PBE gives GeSc2STe3 (Imm2, No. 44) a theoretical VBM–CBM gap of 0.17 eV. PBE predicts that Er2Mn6P3 (I41/amd) has a heat of formation of -0.57 eV per atom. rigid-ion Morse (force field) gives ZnSnO3 (C2/m) (+2.4% uniaxial strain along [010]) a ΔE vs. the undeformed cell of 4.926 meV/atom and a uniaxial stress (+ tensile, − compressive) of 5.369 GPa. MACE-MPA-0 (machine-learned potential) gives MoIr (R-3m, No. 166) a bulk elastic modulus of 300 GPa. PBEsol predicts that rhombohedral BaTiO3 (R3m, No. 160) has a bulk elastic modulus of 123 GPa. When it is measured, the bulk modulus is 124 GPa (rhombohedral perovskite, 175 K, high-pressure neutron powder diffraction). PET-OMAD-S (machine-learned potential) gives VMoC2 (P4/mmm, No. 123) (biaxially strained by +0.75% in the (110) plane) a mean atomic volume of 9.6 A^3/atom. GW (G₀W₀@PBE) predicts that Al2PAs (P3m1) has a theoretical E_g^dir of 2.888 eV. LDA gives RuTaO4 (Cmmm, No. 65) a magnetization M of 0.00 μB per atom. PBE predicts that Ag3In4Sn (Pm) (+2% uniaxial strain along [001]) has a density of states within about 0.2 eV of the Fermi energy of 0.366 states/eV per atom. MACE-MPA-0+D3(BJ) (machine-learned potential) gives SnSiO4 (Cmmm) (at 4 GPa) a softest optical mode frequency at q = 0 (negative if unstable) of 123.0 cm⁻¹. PBE predicts that Ta2O5 (I4/mmm, No. 139) (remark: doubtful: it includes the strain energy of another functional's geometry) has a relative energy vs. the Cmmm polymorph of 112.8 meV/atom. r2SCAN predicts that Ga3AlN4 (P-43m) has a theoretical VBM–CBM gap of 2.96 eV. When Al0.25Ga0.75N (alloy, amorphous) is measured, the optical gap is 4.1 eV (film, from transmission cutoff near 300 nm, UV-visible transmission). PBE predicts that scheelite LaNbO4 (+3% equibiaxial strain in (001), other strain components zero) has a theoretical VBM–CBM gap of 4.03 eV. As measured, LaNbO4 (C2/c) has an optical gap of 4.35 eV (from a fit that allows for excitons, at an unstated temperature, by diffuse reflectance, on a powder). PBE gives GaAs (Pa-3) (on the lattice of InAs) (remark: doubtful) a Poisson's ratio ν_H in the Hill approximation of 0.047 and a longitudinal sound velocity v_l (polycrystalline) of 3.394 km/s. Experimentally, unstrained GaAs (F-43m) has a Poisson's ratio of 0.244 (isotropic average of measured elastic constants) and a longitudinal speed of sound of 5.24 km/s. HSE06@PBE gives K2Ag2SeTe (P4mm, No. 99) (+0.8% uniaxial deformation along [001]) a theoretical VBM–CBM gap of 1.41 eV. PBEsol gives a sheet of Ge2PBr (-1% biaxial strain in its plane) an avg. NN distance r_NN of 2.479 Å, a separation of the outermost nuclei along the surface normal of 8.517 Å, a shortest bond length from Br to its first coordination sphere of 2.656 Å and a distance from Br to its farthest first-shell neighbor of 2.656 Å. PBEsol predicts that HfWO5 (I4mm, No. 107) (under 3 GPa) has an effective mass of electrons of 0.43 m0. PBEsol gives CdZn6O7 (Imm2, No. 44) (biaxially strained by +1.6% in the (010) plane) (remark: doubtful: the gap is so narrow that the bands may be inverted) a hole effective mass (harmonic mean over directions) of 0.199 m0. r2SCAN predicts that YLuAl6O12 (P1) (remark: doubtful) has a hole effective mass (harmonic mean over directions) of 3.449 m0. PBEsol gives ScInB2O6 (R-3) a mean atomic volume of 10.2 A^3/atom. HSE06 gives wurtzite CdSe (P63mc) a theoretical E_g^dir of 1.477 eV. In the lab, CdSe (P63mc) shows a band gap of 1.7 eV (300 K). PBE predicts that AlTaO4 (I4_1md, No. 109) (biaxially strained by +3% in the (001) plane) has a lattice parameter along the a axis of 6.730 Å, a c-axis length of 5.862 Å, a theoretical density of 6.802 g/cm³, an avg. NN distance r_NN of 1.928 Å, a shortest bond length from O to its first coordination sphere of 1.915 Å and a distance from O to its farthest first-shell neighbor of 2.062 Å. In the lab, unstrained AlTaO4 (alumotantite, Pbcn) shows a density of 7.47 g/cm³. revTPSS gives ZrTaC2 (R-3m, No. 166) (under +3% shear between [1-100] and [0001]) a density of states within about 0.2 eV of the Fermi energy of 0.283 states/eV per atom, a mean Fermi speed of 7.224 10⁵ m/s, a ΔE vs. the undeformed cell of 8.108 meV/atom and a shear stress τ of 7.211 GPa. AM05 gives body-centered cubic Au a mean atomic volume of 17.1 A^3/atom. As measured, Au (Fm-3m) has a volume of 16.88 Å³/atom (293 K, diffraction). PBEsol gives Co8SiGe3 (P-6m2, No. 187) (under 2.5 GPa) a lattice parameter along the a axis of 3.910 Å, a c-axis length of 9.782 Å, a theoretical density of 9.198 g/cm³ and an avg. NN distance r_NN of 2.311 Å. AM05 gives Mn4Ni3Pd (Im-3m) a magnetization M of 0.00 μB per atom. PBEsol gives AuCoSn2 (Imm2, No. 44) (remark: doubtful: it includes the strain energy of another functional's geometry) a heat of formation of -0.14 eV per atom. PET-OMAD-S (machine-learned potential) predicts that AuSbTe2 (R3m, No. 160) has a mean atomic volume of 26.3 A^3/atom. PBE predicts that Ba2ZrTaO6 (P4/mmm, No. 123) (-2% uniaxial deformation along [100]) has a c-axis length of 8.411 Å, a theoretical density of 7.404 g/cm³, an avg. NN distance r_NN of 2.230 Å, a shortest bond length from O to its first coordination sphere of 2.040 Å, a distance from O to its farthest first-shell neighbor of 2.166 Å and an average lateral strain of 0.461 %. LDA gives InGa2AlAs4 (Cm, No. 8) a heat of formation of -0.32 eV per atom. PBE+D3(BJ) predicts that TeSe5 (C2, No. 5) (C2 configuration, 17% heteroatomic pairs) has a mean atomic volume of 25.6 A^3/atom. r2SCAN predicts that SnGeTe2 (C2/m, No. 12) (biaxially strained by -0.75% in the (100) plane) has a distance from Sn to its farthest first-shell neighbor of 3.220 Å and a lattice strain Δd/d_0 of the (100) planes of 0.593 %.